## RbYS4 [P4/nbm]
r2SCAN results
band gap pressure coefficient: -9.1 meV/GPa
calculated band-gap deformation potential dE_g/d ln V: 0.40 eV
calculated change in the smallest direct energy gap per unit volumetric strain: 1.03 eV
B: 43.6 GPa

## magnesium wolframate [I4$_{1}$/amd]
HSE06 results
calculated direct band gap: 6.07 eV
calculated band gap with SOC: 6.06 eV
calculated spin-orbit-corrected direct band-gap energy: 6.06 eV
lab value: MgWO4 (P2/c): optical gap = 4.17 eV (at an unstated temperature, by ultraviolet–visible spectroscopy, on a sample made by solid-state reaction); MgWO4 (wolframite, monoclinic, P2/c): band gap = 4.06 eV

## LiEuPSe4 [Ama2]
r2SCAN+rVV10 results
net magnetic moment μ: 0.00 μB/atom

## BaCuAs$_{2}$ [Fmm2]
r2SCAN results
density of states at the Fermi level: 0.68 per eV per atom

## AgSeO3 [P21/m]
r2SCAN+rVV10 results
μ$_{0M}$: 0.072 T
spin polarization ratio at the Fermi level: -69 %

## HoAsS [Pnma]
r2SCAN results
−Re(ε)/Im(ε) at a wavelength of 633 nm: 0.10
solar-weighted absorptance of an optically thick sample: 53 %
luminous transmittance T$_{lum}$ for a 10 nm thin film: 42 %
hyperbolic spectral bandwidth Δ(ħω): 0.00 eV
average interband ε₂ between 800 and 2500 nm: 26

## elemental tin [I4$_{1}$/amd]
r2SCAN results
calculated band gap with SOC: 0.00 eV
lab value: Sn (α): band gap = 0.0 eV (300 K, direct)

## ZrNb$_{2}$W [P4/mmm]
r2SCAN results
mean Bader basin volume V$_{Bader}$ of Zr: 17.4 Å3
mean Bader basin volume V$_{Bader}$ of Nb: 18.3 Å3
mean Bader basin volume V$_{Bader}$ of W: 20.2 Å3